Computed values

r2SCAN run on potassium lead chloride (P21/c) (remark: it relaxed far from the starting structure; without LO-TO splitting) finished: top zone-centre optical mode = 215 cm⁻¹
LDA run on rock-salt iron(II) oxide finished: longitudinal sound speed = 6.92 km/s, shear-wave speed = 3.43 km/s, TD = 547 K; vs measured: longitudinal speed of sound 6.35 km/s (rock salt, polycrystal), transverse speed of sound 3.06 km/s (rock salt, polycrystal), Debye temperature 494 K (rock salt, 298 K, from elastic constants, nonstoichiometric Fe(1-x)O, velocity of sound)
r2SCAN+D3 run on Ag2WO4 (Pnn2) (remark: the highest of several in any direction) finished: zone-center LO phonon frequency = 897 cm⁻¹
revPBE run on Co2TiSi (Fm-3m) finished: E_f = -0.6 eV/atom; vs measured: formation enthalpy -245.6 kJ/mol (powder, 298 K, high-temperature direct synthesis calorimetry)
r2SCAN0 run on Ca10Ge16B6O51 (Pba2) finished: theoretical energy band gap = 6.3 eV
r2SCAN run on CsCl-type PdIn finished: volume per atom = 17 Å³ per atom
r2SCAN0 run on spinel cadmium chromium selenide finished: theoretical Eg^dir = 2.68 eV; vs measured: optical gap 1.32 eV (spinel, absorption edge)
r2SCAN+D4 run on ErCl3 (C2/m) finished: lattice parameter a = 6.784 Å, lattice parameter b = 11.712 Å, cell length c = 6.422 Å, angle between the a and c axes = 110.33 deg
LAK run on rock-salt thorium monocarbide finished: lattice parameter a = 5.413 Å; vs measured: a = 5.346 Å (fcc)
HSE06+D3 run on GdPd3 (Pm-3m) finished: volume per atom = 16 Å³ per atom; vs measured: volume 16.98 Å³/atom (diffraction)
r2SCAN+rVV10 run on BiCu3O2(SeO3)2Cl francisite finished: lattice parameter a = 6.296 Å, lattice parameter b = 9.625 Å, cell length c = 7.190 Å; vs measured: a = 6.354, b = 9.63, c = 7.22 Å (diffraction, on the paper's own axes)
HSE06, corrected for spin-orbit coupling run on C14 YOs2 (P63/mmc) finished: E_f = -0.3 eV/atom; vs measured: formation enthalpy -74.4 kJ/mol (powder, direct synthesis calorimetry at 1473 K)
r2SCAN0 run on cubic strontium titanate (Pm-3m) finished: shear modulus of a randomly oriented polycrystal = 133 GPa, E_iso = 329 GPa, Poisson's ratio of a randomly oriented polycrystal = 0.234, C11 = 381 GPa, C12 = 118 GPa, C13 = 118 GPa; vs measured: shear modulus 117 GPa (perovskite, isotropic aggregate value), Young's modulus 267 GPa, Poisson's ratio 0.24, C11 319 GPa (cubic perovskite, 298 K), C12 102.5 GPa (single crystal, 293 K, ultrasonic)
r2SCAN+U, harmonic run on inverse spinel iron(II,III) oxide (remark: with Born charges and ε∞ in PBEsol+U) finished: highest zone-center phonon frequency with LO-TO splitting = 681 cm⁻¹
r2SCANh run on tantalum nickel sulfide (Cmcm) finished: theoretical energy band gap = 0.6 eV; vs measured: band gap 0.27 eV (orthorhombic layered Cmcm, single crystal, infrared spectroscopy)
PBE0 run on C15 HfCo2 (Fd-3m) finished: E_f = -0.2 eV/atom; vs measured: formation enthalpy -118 kJ/mol (by direct synthesis calorimetry)
RPBE run on L21 Rh2CuSn finished: E_f = -0.3 eV/atom
revPBE+D3 run on RbSc(SeO3)2 (P63mc) finished: volume per atom = 17 Å³ per atom; vs measured: volume 16.57 Å³/atom (298 K, diffraction)
PBE0 run on SnP2S6 (R3) finished: theoretical Eg^dir = 3.23 eV
vdW-DF-cx run on CeAl2 (Fd-3m) finished: volume per atom = 21 Å³ per atom; vs measured: volume 21.74 Å³/atom (diffraction)
r2SCAN-L run on cesium silver bismuth bromide (Fm-3m) finished: E_f = -1.3 eV/atom
BEEF-vdW run on bismuth selenoiodide (Pnma) finished: volume per atom = 38 Å³ per atom; vs measured: volume 32.34 Å³/atom (293 K, diffraction)
vdW-DF3-opt2 run on Mn3Ta2O8 (I41/a) finished: site-resolved spin magnetic moment of Mn = 4.05 μ_B
LAK run on GdIn3 (Pm-3m) (remark: in its own antiferromagnetic order) finished: net spin moment = 0.0 μ_B/atom